Simulation summary

Experimentally, unstrained ScTlS2 (P63/mmc) has a band gap of 1.51 eV (optical). When ScTlS2 (space group P63/mmc) (shear strain of +3.6% between the [0001] and [1-100] directions) is calculated with hybrid DFT (HSE06), the calculated bandgap energy is 1.42 eV.